DFT-r2SCAN run on rock-salt scandium mononitride, uniaxial strain ∥ [001]: +2% finished: cell volume per atom = 11.5 Å³/atom; vs experimental value: unstrained ScN (Fm-3m): volume 10.94 Å³/atom (diffraction)
PET-OMat-S (machine-learned potential) run on rhombohedral CsHgAs₃O₆ (#146), (0001) plane strained biaxially by -1% finished: cell volume per atom = 21.3 Å³/atom
GFN1-xTB (tight binding) run on hexagonal close-packed ruthenium metal, (10-10) plane strained biaxially by -1.5% finished: cell volume per atom = 13.8 Å³/atom; vs experimental value: unstrained Ru (P63/mmc): volume 13.57 Å³/atom (diffraction)
SevenNet-l3i5 (machine-learned potential) run on hexagonal K₅LiSe₃ (potassium lithium selenide) (#189) finished: cell volume per atom = 35.4 Å³/atom
DFT-PBEsol run on lonsdaleite-type elemental tin finished: cell volume per atom = 34.8 Å³/atom; vs experimental value: Sn (I41/amd): volume 27.06 Å³/atom (298 K, diffraction)
MACE-MPA-0 (machine-learned potential) run on rhombohedral caesium germanium iodide, (11-20) plane strained biaxially by -0.5% finished: cell volume per atom = 45.8 Å³/atom; vs experimental value: unstrained CsGeI3 (R3m): volume 42.79 Å³/atom (293 K, diffraction)
DFT-r2SCAN run on rhombohedral KBiTe₂ (potassium bismuth telluride) (#166), (0001) plane strained biaxially by -0.8% finished: cell volume per atom = 36.9 Å³/atom
BLYP run on monoclinic Na₄RuPtSb₄ (sodium ruthenium platinum antimonide) (#12), uniaxial strain ∥ [010]: +1.5% finished: cell volume per atom = 27.9 Å³/atom